{"formula": "tetragonal Ag-Sn compound AgSn4", "sg": "P4/nbm", "xc": "DFT-r2SCAN", "V/N [Å³ per atom]": 25.9}
{"formula": "orthorhombic zinc beryllium tungsten nitride Zn2BeWN4", "sg": "Pmn2_1", "xc": "DFT-r2SCAN", "V/N [Å³ per atom]": 11.0}
{"formula": "orthorhombic Ga(SeH)Se", "sg": "Pna2_1", "xc": "DFT-r2SCAN", "V/N [Å³ per atom]": 22.6}
{"formula": "cubic Ti-Nb-V-Al compound TiNbVAl", "sg": "F-43m", "xc": "DFT-r2SCAN", "V/N [Å³ per atom]": 16.2}
{"formula": "rhombohedral CoFe5(PO4)6", "sg": "R3", "xc": "r²SCAN+U", "V/N [Å³ per atom]": 11.8}
{"formula": "Cr4Mn", "sg": "C2/m", "xc": "DFT-r2SCAN", "V/N [Å³ per atom]": 13.5}
{"formula": "monoclinic yttrium manganese chloride YMnCl6", "sg": "C2", "xc": "r²SCAN+U+rVV10", "V/N [Å³ per atom]": 26.1}
{"formula": "triclinic calcium hafnium oxide CaHf15O31", "sg": "P1", "xc": "DFT-r2SCAN", "V/N [Å³ per atom]": 11.9}
{"formula": "tetragonal Y-Co-Zn compound Y5Co2Zn", "sg": "I4/mcm", "xc": "DFT-r2SCAN", "V/N [Å³ per atom]": 24.0}
{"formula": "ReB2-type WB2", "sg": "P63/mmc", "measured": "WB2 (P6/mmm): volume 8.03 Å³/atom (diffraction)", "xc": "DFT-r2SCAN", "V/N [Å³ per atom]": 9.5}
{"formula": "triclinic PtSBr2", "sg": "P-1", "xc": "r²SCAN+rVV10", "V/N [Å³ per atom]": 25.5}
{"formula": "cubic Mg-Nb-Co compound MgNbCo2", "sg": "Fm-3m", "xc": "DFT-r2SCAN", "V/N [Å³ per atom]": 13.9}
{"formula": "monoclinic Zr-Co-Zn compound Zr3CoZn", "sg": "C2/m", "xc": "DFT-r2SCAN", "V/N [Å³ per atom]": 19.1}
{"formula": "hexagonal manganese gallium germanide Mn6GaGe", "sg": "P-6m2", "xc": "DFT-r2SCAN", "V/N [Å³ per atom]": 13.8}
{"formula": "Cs2NaAmBr6", "sg": "Fm-3m", "xc": "r²SCAN+rVV10", "V/N [Å³ per atom]": 36.4}
{"formula": "NiPt4Au", "sg": "P4/mmm", "xc": "DFT-r2SCAN", "V/N [Å³ per atom]": 14.9}